We ran r²SCAN on C₂Ca₂F₂KNaO₆ (P-3m1) and found that its average volume per atom is 13.2 Å³/atom.
We ran r²SCAN on CsKO (P2₁/c) and found that its average volume per atom is 27.9 Å³/atom.
We ran r2SCAN+rVV10 on Li₂S₃Ti (C2/m) and found that its average volume per atom is 16.2 Å³/atom.
We ran r2SCAN+rVV10 on sodium hexafluoroaluminate (Ia-3d) (spin polarization neglected) and found that its average volume per atom is 13.3 Å³/atom. When Na3AlF6 (P21/c) is measured, the volume is 11.74 Å³/atom (diffraction).
When F₃InK (P-1) is calculated with r²SCAN, the average volume per atom is 19.1 Å³/atom.
We ran r²SCAN on CaSn₂ (Cmcm) and found that its average volume per atom is 27.7 Å³/atom.
We ran r²SCAN on chalcopyrite CuSe₂Tl and found that its average volume per atom is 25.7 Å³/atom. Experimentally, CuSe2Tl (I-42d) has a volume of 24.81 Å³/atom (diffraction).
When SSe₃SiSr₂ (P2₁) is calculated with r2SCAN+rVV10, the average volume per atom is 26.5 Å³/atom.
When wurtzite-derived Mg2SbN3 (Cmc21) is calculated with HSE, the average volume per atom is 13.4 Å³/atom.
We ran r2SCAN+U on CuFeLa₂O₆ (R-3) and found that its average volume per atom is 11.8 Å³/atom.
We ran r²SCAN on Ca₂N₂NiRh (Pmmm) and found that its average volume per atom is 15.4 Å³/atom.
We ran r2SCAN+rVV10 on AuKPo (P4/nmm) and found that its average volume per atom is 31.4 Å³/atom.
We ran r²SCAN on Ba₃NRa (P6₃/mmc) and found that its average volume per atom is 53.8 Å³/atom.
We ran r2SCAN+rVV10 on HgPd₂Te₃ (P-3m1) and found that its average volume per atom is 24.5 Å³/atom.
We ran r²SCAN on Nb₄Re₂RuW (I4/mmm) and found that its average volume per atom is 16.3 Å³/atom.
When Be₂Cl₆Mg (C2/c) is calculated with r2SCAN+rVV10, the average volume per atom is 20.2 Å³/atom.